Formula; Space group; System; measured; Method; Remark; Result
HfO4V; P-4m2; -; -; DFT (PBEsol); -; largest single-site spin moment (m_max) 0.964 μ_B
Cd2O6SiTi; P4/mmm; -; -; DFT (PBE); -; "mass density 6.224 g/cm^3; mean NN distance 1.985 Å; lattice parameter a 5.255 Å; unit-cell parameter c 3.833 Å; ⟨d⟩ from the Cd site to its 12 NNs 2.656 Å"
Al3CoCuNi; Cmcm; pressurized to 9 GPa; -; DFT (PBEsol); -; DOS within ~0.4 eV of EF 0.461 states/eV per atom
CHfNZr; R3m; -; -; SevenNet-l3i5 (machine-learned potential); -; formation energy -1.4 eV/atom
TiIrO4; Cmmm; +2% uniaxial strain along [001], other dimensions held; -; DFT (PBEsol); -; wavenumber of the lowest-lying optical phonon at the Brillouin zone centre (negative if imaginary) -135.6 cm-1
γ-Li3O4P; -; -; volume 9.85 Å³/atom (diffraction); PET-OMat-S+D3(BJ) (machine-learned potential); -; volume 10 Å³/atom
Cs2NaCuO2; C2/m; -; -; DFT (PBEsol); -; formation energy -1.0 eV/atom
SSeZr; P3m1; -; SSeZr (P-3m1): band gap 1.46 eV (single crystal, n-type, approximate); GW (G₀W₀@PBEsol); -; computed VBM–CBM gap 1.1 eV
Pd3Rb2Se4; Fddd; -; -; DFT (PBE); -; formation energy -0.7 eV/atom
KMgAs; P4/nmm; -; -; PW91; without LO-TO splitting; ω_max(Γ) 304 cm-1
CoMnNi6; P4/mmm; (001) in-plane biaxial strain of +0.8%; -; MEAM (force field); -; "strain energy per atom 0.979 meV per atom; average in-plane normal stress (+ tensile, − compressive) 1.738 GPa"
ordered Sn0.2Si0.8C; I-4m2; -; -; DFT (PBE); -; computed minimum vertical band gap 1.216 eV